[optB88-vdW] stannite Cu2CdSiTe4 (I-42m): computed smallest direct gap = 0.353 eV
[PBEsol] As2BaO6 (No. 15), +1.5% axial strain in the [001] direction: computed smallest direct gap = 2.815 eV
[MS2] Cs2CuKRb2Sb2 (No. 166): computed smallest direct gap = 1.263 eV
[PBE0] cubic Ge2In2O7, (111) biaxial strain, ε = +1.5%: computed smallest direct gap = 3.773 eV [experiment: unstrained Ge2In2O7 (C2/m): band gap = 4.43 eV]
[HSE06] Pd2PtCd2S8 (C2/m): computed smallest direct gap = 1.232 eV
[r2SCAN] Cd5MgSe6 (No. 21): computed smallest direct gap = 1.372 eV
[HSE06] In3Al2N3P2 (Cm): computed smallest direct gap = 0.506 eV
[HSE06@PBE] AlGa3O8Zn2 (No. 166), applied [1-100]–[0001] shear of +1.8%: computed smallest direct gap = 4.753 eV
[HSE12+SOC] S3SnSr (No. 63): computed smallest direct gap = 1.482 eV, hole mass (harmonic mean over directions) = 0.618 m_e
[r2SCAN] orthorhombic CdCu2GeS4, +1% (010) biaxial strain, out-of-plane dimension fixed: computed smallest direct gap = 0.732 eV [experiment: unstrained CdCu2GeS4 (orthorhombic wurtzite-like, Pmn21): band gap = 2.05 eV (quoted from earlier experiment)]
[PBEsol] low-temperature monoclinic BaBiO3 (P21/c), +1.2% shear strain between [010] and [100] (remark: doubtful: the gap is so narrow that the bands may be crossed or inverted): computed smallest direct gap = 0.914 eV
[HSE06] Mg2Se4Si (No. 164): computed smallest direct gap = 2.243 eV, median energy of the optical transitions = 7.044 eV
[HSE06] Ge5SiSn2 (No. 25): computed smallest direct gap = 0.337 eV
[GW (G0W0@r2SCAN)] alpha-GeSe (No. 62), +0.75% axial strain in the [010] direction: computed smallest direct gap = 1.393 eV [experiment: unstrained GeSe (Pnma): smallest direct gap = 1.15 eV (single crystal, room-temperature absorption)]
[LDA] C5H6N2O5 (No. 2), at p = 2 GPa: computed smallest direct gap = 2.417 eV
[PBEsol] InO4V-V, (100) biaxial strain, ε = +1%: computed smallest direct gap = 1.587 eV
[HLE17] S4Se2Ti3 (No. 156), fixed W3S4Se2 cell (remark: doubtful: the gap is so narrow that the bands may be crossed or inverted): computed smallest direct gap = 0.204 eV
[DD-RSH-CAM] monoclinic HfO2 (No. 14), applied [010]–[001] shear of +4.5%: computed smallest direct gap = 6.817 eV [experiment: unstrained HfO2 (monoclinic, P21/c): smallest direct gap = 5.61 eV (powder, 300 K, diffuse reflectance)]
[SCAN+rVV10] AlGa3SSe3 (No. 156), (0001) biaxial strain, ε = +1.5%: computed smallest direct gap = 1.276 eV
[LDA+SOC] hcp Kr, at p = 1.5 GPa: computed smallest direct gap = 6.590 eV [experiment: Kr (solid, Fm-3m) at ambient pressure: band gap = 11.7 eV (20 K, optical absorption)]
[DD-PBE0] Cl (No. 64): computed smallest direct gap = 6.203 eV
[HSE06] Pb4S4SeZn (No. 160): computed smallest direct gap = 1.279 eV
[HSE06] CdS2O7 (P-1): computed smallest direct gap = 6.374 eV
[HSE06] AlCr2InO8 (No. 164), fixed ScInCr2O8 cell: computed smallest direct gap = 2.750 eV
[r2SCAN+D3(BJ)] Ne (Im-3m), at 1.5 GPa: computed smallest direct gap = 13.58 eV [experiment: Ne (solid, Fm-3m) at ambient pressure: band gap = 21.4 eV (single crystal)]
[HSE06] Au2HgGeS4 (I-42m), on the lattice of Ag2HgGeS4: computed smallest direct gap = 0.267 eV
[DSH] H8N2S2Sn4 (No. 15), (001) biaxial strain, ε = +1%: computed smallest direct gap = 3.800 eV
[HSE06] BaSrPb2S4 (P2/m), on the lattice of BaSrPb2Se4: computed smallest direct gap = 2.464 eV
[RS-DDH] C16H11ClO (No. 1): computed smallest direct gap = 4.104 eV
[OFR2] Mg3S5SeZn3 (No. 1): computed smallest direct gap = 2.686 eV
[r2SCAN] CaCu2GeTe4 (No. 82): computed smallest direct gap = 0.207 eV
[HLE17] AlInS2 (No. 160): computed smallest direct gap = 2.164 eV